First-principles data

BEEF-vdW gives MgHgZn2Se4 in P3m1, trigonal a lowest ω_opt(Γ) (< 0 if imaginary) of 22.70 cm^-1.
When GaP (F-43m) at ambient pressure is measured, the electronic permittivity is 9.11. When GaP (zincblende, F-43m) at ambient pressure is measured, the refractive index is 3.32 (at 299792 nm, at 1 THz). PBEsol+D4 gives hexagonal gallium monophosphide (at 2 GPa) a lowest ω_opt(Γ) (< 0 if imaginary) of 69.51 cm^-1, a mean electronic dielectric constant ε_∞ of 10.19 and a static refractive index n(0) averaged over directions of 3.191.
PBEsol gives D022 TaNi3 in I4/mmm, tetragonal (under biaxial strain of -2.4% in the (001) plane) a lowest ω_opt(Γ) (< 0 if imaginary) of 158.8 cm^-1.
PET-MAD-S 1.6 (machine-learned potential) predicts that strontium metaniobate in C2/m, monoclinic has a lowest ω_opt(Γ) (< 0 if imaginary) of 109.8 cm^-1, a lattice thermal conductivity (κ_xx + κ_yy + κ_zz)/3 at 300 K of 7.065 W/mK and an isotropic average of the lattice thermal conductivity tensor at 300 K in the absence of isotopic disorder of 7.073 W/mK.
SevenNet-0 (machine-learned potential) gives CaNi in P63/mmc, hexagonal a lowest ω_opt(Γ) (< 0 if imaginary) of 44.92 cm^-1.
SevenNet-l3i5 (machine-learned potential) predicts that RbF2 in I4/mmm, tetragonal has a lowest ω_opt(Γ) (< 0 if imaginary) of 114.1 cm^-1.
HSE06 predicts that LiRh2Mg in Fm-3m has a lowest ω_opt(Γ) (< 0 if imaginary) of 138.9 cm^-1.
r2SCAN predicts that In3PtSn8 in Pm-3m has a lowest ω_opt(Γ) (< 0 if imaginary) of 41.53 cm^-1.
LDA predicts that ordered Sn0.125Ge0.625Si0.25 in Cmm2, orthorhombic has a lowest ω_opt(Γ) (< 0 if imaginary) of 69.85 cm^-1.
r2SCAN gives Cu2AlBiO6 in R3 a lowest ω_opt(Γ) (< 0 if imaginary) of -525.6 cm^-1.
PBEsol predicts that Cs2SeI4 in I4/mmm (+1.2% biaxial strain in the (001) plane) has a lowest ω_opt(Γ) (< 0 if imaginary) of 15.06 cm^-1, a mean electronic dielectric constant ε_∞ of 3.933 and a static refractive index n(0) averaged over directions of 1.983.
PET-OMat-S (machine-learned potential) gives Pt3Cu2 in R-3m, rhombohedral a lowest ω_opt(Γ) (< 0 if imaginary) of 41.70 cm^-1.
r2SCAN predicts that MoNi2 in Cmcm, orthorhombic (fixed MoRh2 cell) has a lowest ω_opt(Γ) (< 0 if imaginary) of 72.33 cm^-1.
HSE06 gives Mg2HgN2 in C2/m, monoclinic a lowest ω_opt(Γ) (< 0 if imaginary) of 54.34 cm^-1.
r2SCAN gives MgPb2Sn2Se5 in R3m, rhombohedral a lowest ω_opt(Γ) (< 0 if imaginary) of 15.55 cm^-1.
PET-MAD-S 1.6 (machine-learned potential) predicts that lithium hexafluoroniobate in C2/m, monoclinic has a lowest ω_opt(Γ) (< 0 if imaginary) of -37.67 cm^-1.
PBEsol predicts that Ga2NP in P-4m2, tetragonal has a lowest ω_opt(Γ) (< 0 if imaginary) of 83.54 cm^-1.
MACE-MPA-0 (machine-learned potential) gives CaCe2ZrO6 in R-3 a lowest ω_opt(Γ) (< 0 if imaginary) of 106.2 cm^-1.
PBEsol predicts that La4O4TeS in Cmmm, orthorhombic (under biaxial strain of -0.8% in the (100) plane) has a lowest ω_opt(Γ) (< 0 if imaginary) of 50.76 cm^-1, a mean electronic dielectric constant ε_∞ of 6.427 and a static refractive index n(0) averaged over directions of 2.535.
PET-OMat-S (machine-learned potential) predicts that L12 TiPt3 (under uniaxial strain of +2% in the [111] direction) has a lowest ω_opt(Γ) (< 0 if imaginary) of 91.50 cm^-1.
HISS gives ε-Cu3Sn in Pmmn, orthorhombic a lowest ω_opt(Γ) (< 0 if imaginary) of 93.78 cm^-1.
Experimentally, unstrained ZnTe (F-43m) has a thermal conductivity of 0.18 W/(cm K) (300 K, lattice part). PBEsol gives zinc telluride in F-43m, cubic (under +1.5% shear between [110] and [001]) a lowest ω_opt(Γ) (< 0 if imaginary) of 180.7 cm^-1, a lattice thermal conductivity (κ_xx + κ_yy + κ_zz)/3 at 300 K of 22.86 W/mK and an isotropic average of the lattice thermal conductivity tensor at 300 K in the absence of isotopic disorder of 24.18 W/mK.
PET-OMAD-S (machine-learned potential) gives Cu2InScO4 in P2/m a lowest ω_opt(Γ) (< 0 if imaginary) of 22.44 cm^-1.
SevenNet-0+D3(BJ) (machine-learned potential) predicts that ZnIn2ZrN4 in I-4, tetragonal (fixed ZnSc2ZrN4 cell) has a lowest ω_opt(Γ) (< 0 if imaginary) of 114.0 cm^-1.
Experiment gives unstrained MgP2O6 (amorphous) a refractive index of 1.4974 (at 546.06 nm, melt-quenched glass). r²SCAN+D3(BJ) gives magnesium metaphosphate in C2/m, monoclinic (fixed MgAs2O6 cell) a lowest ω_opt(Γ) (< 0 if imaginary) of -437.6 cm^-1, a mean electronic dielectric constant ε_∞ of 2.698 and a static refractive index n(0) averaged over directions of 1.643.
HSE06 predicts that YCoNiB2 in I-4m2, tetragonal has a lowest ω_opt(Γ) (< 0 if imaginary) of 163.4 cm^-1.
PBEsol gives barium zinc tungstate in Fm-3m, cubic (under biaxial strain of +2.4% in the (110) plane) a lowest ω_opt(Γ) (< 0 if imaginary) of 86.88 cm^-1.
r2SCAN predicts that ordered Ga0.5Al0.5N in R-3m, rhombohedral (at 6 GPa) has a lowest ω_opt(Γ) (< 0 if imaginary) of 204.6 cm^-1.
MACE-MPA-0 (machine-learned potential) gives BaAg2Sn3 in P6/mmm a lowest ω_opt(Γ) (< 0 if imaginary) of 16.05 cm^-1.
PET-OMat-S (machine-learned potential) predicts that Au8Sn in I4/mmm, tetragonal (fixed Pt8Sn cell) has a lowest ω_opt(Γ) (< 0 if imaginary) of 73.06 cm^-1.
HSE06 gives Y4HfRu in P4/mmm, tetragonal a lowest ω_opt(Γ) (< 0 if imaginary) of 31.04 cm^-1.
r2SCAN gives CdPdAu6 in I4/mmm a lowest ω_opt(Γ) (< 0 if imaginary) of 50.69 cm^-1.